Computed values

## delta-TiN, -2% axial strain in the [111] direction
RPBE results
mean atomic volume: 9.7 A^3/atom
expt.: unstrained TiN (Fm-3m): volume = 9.51 Å³/atom (diffraction)

## tungsten titanium carbide (WTiC2) (P-4m2)
MACE-MPA-0 (machine-learned potential) results
mean atomic volume: 12.7 A^3/atom

## B1 AgCl, at 2 gigapascals
PET-OMAD-S (machine-learned potential) results
mean atomic volume: 19.5 A^3/atom
expt.: AgCl (Fm-3m) at ambient pressure: volume = 21.33 Å³/atom (diffraction)

## NbRuRhCu (P4mm)
PET-OMat-S (machine-learned potential) results
mean atomic volume: 14.6 A^3/atom

## rhombohedral perovskite KNbO3, at 4 gigapascals
PET-OMAD-S (machine-learned potential) results
mean atomic volume: 12.5 A^3/atom
expt.: KNbO3 (P4mm) at ambient pressure: volume = 12.98 Å³/atom (diffraction)

## B1 BaTe
PBE+D3(BJ) results
mean atomic volume: 42.3 A^3/atom
expt.: volume = 42.62 Å³/atom (diffraction)

## tetragonal PbTiO3 (P4mm), (001) in-plane biaxial strain of -2%
PBE results
remark: doubtful: it relaxed to a cell whose proportions differ from the given one's by over 8%
mean atomic volume: 14.0 A^3/atom
expt.: unstrained PbTiO3 (P4mm): volume = 12.68 Å³/atom (298 K, diffraction)

## potassium niobium sulfide (KNbS2) (P6_3/mmc)
LDA results
mean atomic volume: 18.9 A^3/atom
expt.: volume = 19.65 Å³/atom (diffraction)

## 3C-SiC (F-43m), +1% uniaxial strain along [001]
PBE results
mean atomic volume: 10.6 A^3/atom
expt.: unstrained SiC (F-43m): volume = 10.35 Å³/atom (diffraction)

## L12 LuAl3 (Pm-3m)
PW91 results
mean atomic volume: 18.4 A^3/atom

## calcium magnesium germanide (CaMg7Ge4) (P-43m)
PET-OMAD-S (machine-learned potential) results
mean atomic volume: 22.4 A^3/atom

## NaNO2 (Imm2), (010) in-plane biaxial strain of -1%
PBEsol results
mean atomic volume: 13.1 A^3/atom
expt.: unstrained NaNO2 (Imm2): volume = 13.00 Å³/atom (30 K, diffraction)

## intermetallic TiAgMoAl5 (P4/mmm)
PET-OMat-S (machine-learned potential) results
mean atomic volume: 15.8 A^3/atom

## ordered In0.25Ga0.75As (I-42m)
PET-MAD-S 1.6 (machine-learned potential) results
mean atomic volume: 24.2 A^3/atom

## indium gallium aluminum nitride (InGaAlN3) (P3m1), (0001) in-plane biaxial strain of -1.6%
LAK results
mean atomic volume: 12.4 A^3/atom

## Cu3AsS4 (I-42m)
PBEsol results
mean atomic volume: 17.8 A^3/atom
expt.: Cu3AsS4 (Pmn21): volume = 18.46 Å³/atom (diffraction)

## strontium gallium tin hydride (SrGaSnH) (P3m1), (0001) in-plane biaxial strain of +0.8%
PBEsol results
mean atomic volume: 21.5 A^3/atom
expt.: unstrained SrGaSnH (P3m1): volume = 22.59 Å³/atom (diffraction)

## rock-salt BaSe (Fm-3m)
PET-MAD-S 1.6+D3(BJ) (machine-learned potential) results
mean atomic volume: 36.0 A^3/atom
expt.: volume = 35.94 Å³/atom (diffraction)

## intermetallic TaIr2Al (P4/mmm)
MACE-MPA-0 (machine-learned potential) results
mean atomic volume: 14.9 A^3/atom

## Ti2Mg (P63/mmc)
PET-OMat-S (machine-learned potential) results
mean atomic volume: 18.5 A^3/atom

## ordered Mg0.5Zn0.5O (P4/mmm), (001) in-plane biaxial strain of -1.2%
AM05 results
mean atomic volume: 9.5 A^3/atom

## CaAgTeF (P4/nmm)
LDA results
mean atomic volume: 19.2 A^3/atom

## rutile-type SiO2
rigid-ion Morse (force field) results
mean atomic volume: 8.4 A^3/atom
expt.: volume = 7.75 Å³/atom (diffraction)

## rock-salt BaS (Fm-3m)
PBEsol results
mean atomic volume: 31.7 A^3/atom
expt.: volume = 32.58 Å³/atom (diffraction)